crystal	space group	system	method	result	experiment
ZnAuCuGeS₄	I-4	-	r2SCAN0	average volume per atom 20 Å3/atom	-
hafnium nitride (Hf₄N)	Pm-3m	-2.25% uniaxial strain along [001], other dimensions held	r²SCAN	lowest zone-centre optic mode frequency (negative when imaginary) 111.4 1/cm	-
gallium mononitride	-	+4.5% shear strain between [0001] and [1-100]	SCAN	calculated electronic band gap 2.3 eV	unstrained GaN (2H, P63mc): band gap 3.39 eV (direct)
aluminum niobium gallium antimonide (AlNb₂GaSb₂)	P-4m2	-	PET-OMat-S (machine-learned potential)	elastic constant C44 74.80 GPa; Hill-averaged Poisson ratio 0.303; aggregate compressional wave velocity VP 4.995 km s⁻¹; polycrystalline shear wave velocity 2.656 km s⁻¹; Debye temperature ΘD from the average sound velocity 327.0 K	-
zinc lanthanum silicide (Zn₂LaSi₂)	P4/mmm	on the lattice of Mg2LaSi2	PBEsol	ab-plane electron-phonon resistivity at 300 K 38.77 μΩ·cm; phonon-induced electrical resistivity in the c direction at 300 K 43.45 μΩ·cm; EPC constant λ 0.977; electron mean free path λ (300 K) 5.227 nm	-
intermetallic VRh	Cmmm	-	r²SCAN	intrinsic resistivity at 300 K 18 μΩ·cm	-
ScNbMoGa	P4mm	-	PBEsol	average volume per atom 17 Å3/atom	-
intermetallic AgAl	Cmme	-	BEEF-vdW	average volume per atom 17 Å3/atom	AgAl (R-3m): volume 17.18 Å³/atom (diffraction)
tungstia	P-42₁m	+1.5% biaxial strain in the (001) plane	r²SCAN	calculated electronic band gap 2.1 eV	unstrained WO3 (phase not stated): band gap 2.6 eV (direct)
intermetallic CoNi₅	P4/mmm	-	BLYP+SOC	N(E) within ~0.2 eV of EF 1.361 states/eV per atom; maximum local spin moment 1.668 μB; magnitude of the largest atomic orbital magnetic moment 0.081 μB	-
intermetallic TiCuGaAl	Pmmm	on the lattice of HfCuGaAl	r²SCAN	⟨dNN⟩ 2.781 Å; Ti-site bond length averaged over the 12 nearest neighbours 2.811 Å	-
CsRb2KS2	P-4m2	+1.2% uniaxial strain along [100]	PET-OMat-S+D3(BJ) (machine-learned potential)	strain energy 0.324 meV atom⁻¹; uniaxial tensile stress (negative in compression) 0.214 GPa	-